Computed values

revTPSS run on B2 LaCd finished: density of states within about 0.2 eV of the Fermi energy = 1.267 states/eV per atom, mean Fermi velocity ⟨v_F⟩ = 3.274 10⁵ m/s
B3LYP run on zinc-blende InP (F-43m), at 3 GPa finished: calculated bandgap = 2.0 eV [measured: InP (cubic (-43m), F-43m) at ambient pressure: band gap = 1.35 eV]
MS2 run on yttrium monophosphide (Fm-3m, cubic) finished: density of states within about 0.2 eV of the Fermi energy = 0.078 states/eV per atom
PET-OMat-S (machine-learned potential) run on Ti2TaWN2 (P4mm, tetragonal) finished: modulus of rigidity (Hill average) = 91.45 GPa, VRH Young's modulus = 239.7 GPa, c11 = 371.7 GPa, c12 = 217.9 GPa, c13 = 147.6 GPa, c33 = 228.7 GPa
RPBE run on IrPtSi2 (P4/mmm), on the lattice of IrPtAl2 finished: calculated bandgap = 0.0 eV
BLYP run on tantalum monoboride (Cmcm, orthorhombic) finished: density of states within about 0.2 eV of the Fermi energy = 0.225 states/eV per atom, mean Fermi velocity ⟨v_F⟩ = 6.121 10⁵ m/s
DFT-PBEsol run on normal spinel magnesium aluminum oxide (remark: without LO-TO splitting) finished: ω_max(Γ) = 743 cm-1 [measured: highest zone-centre phonon = 768 cm⁻¹ (cubic spinel, single crystal, confocal Raman)]
rSCAN run on body-centered tetragonal indium metal finished: density of states within about 0.4 eV of the Fermi energy = 0.413 states/eV per atom
DFT-PBEsol run on Na (Im-3m) finished: atomic volume = 36 A^3/atom [measured: volume = 37.98 Å³/atom (78 K, diffraction)]
DFT-PBEsol run on ordered In0.5Al0.5N (R3m, rhombohedral), (0001) plane strained biaxially by +0.5% finished: lattice constant a = 3.314 Å, unit cell dimension c = 16.33 Å, crystal density = 5.444 g/cm3, average nearest-neighbour interatomic distance = 1.954 Å, minimum first-shell distance around Al = 1.863 Å, largest Al–ligand distance in the first coordination shell = 1.991 Å
rev-vdW-DF2 run on rock-salt hafnium monocarbide finished: atomic volume = 12 A^3/atom
DFT (r2SCAN) run on zinc-blende Si0.5Ge0.5 (F-43m, cubic) finished: atomic volume = 21 A^3/atom
DFT-PBEsol run on Fe3Ag (Pm-3m, cubic) finished: crystal density = 9.087 g/cm3, average nearest-neighbour interatomic distance = 2.611 Å, lattice constant a = 3.692 Å, average bond length from Ag to its 12 closest atoms = 2.611 Å, average bond length from Fe to its 12 closest atoms = 2.611 Å
PBE+D3(BJ) run on 6H-carborundum (P63mc, hexagonal), +1.5% [0001] uniaxial strain finished: atomic volume = 10 A^3/atom [measured: unstrained SiC (6-layer polytype, P63mc): volume = 10.36 Å³/atom (diffraction)]
PET-OMat-S (machine-learned potential) run on TiNiSi (F-43m, cubic) finished: polycrystalline longitudinal sound velocity = 7.098 km/s, isotropic aggregate V_S = 4.186 km/s, Θ_D (elastic) = 566.9 K
HSEsol run on cuprite dicopper oxide, (001) plane strained biaxially by +0.5% finished: calculated min. direct gap = 2.054 eV [measured: unstrained Cu2O (Pn-3m): band gap = 2.0 eV (0 K)]
DFT-PBEsol run on hexagonal close-packed zinc metal, (0001) plane strained biaxially by +2.4% finished: E_strain = 7.451 meV/atom, mean in-plane stress (negative in compression) = 2.808 GPa
PET-OMat-S (machine-learned potential) run on Hf2Pd (I4/mmm, tetragonal) finished: E_form = -0.5 eV/atom
DFT-PBEsol run on HfZrCAs (P4/mmm) finished: bulk modulus B_0 = 170 GPa
EAM (force field) run on hexagonal close-packed magnesium metal, (10-10) plane strained biaxially by +4.5% finished: E_strain = 18.76 meV/atom, mean in-plane stress (negative in compression) = 2.580 GPa
DFT-PBEsol run on SrCd2P2 (C2/m, monoclinic) finished: atomic volume = 23 A^3/atom
DFT (r2SCAN) run on CsCl-type CoGa, at the lattice parameters of CoAl finished: bulk modulus B_0 = 214 GPa
PET-OMAD-S (machine-learned potential) run on Ti2FeRe (P4/mmm, tetragonal) finished: atomic volume = 14 A^3/atom
PET-OMAD-S (machine-learned potential) run on VTaNbC3 (I4mm) finished: c44 = 124.7 GPa, isotropic Poisson ratio (VRH) = 0.260, polycrystalline longitudinal sound velocity = 7.250 km/s, isotropic aggregate V_S = 4.127 km/s, Θ_D (elastic) = 626.0 K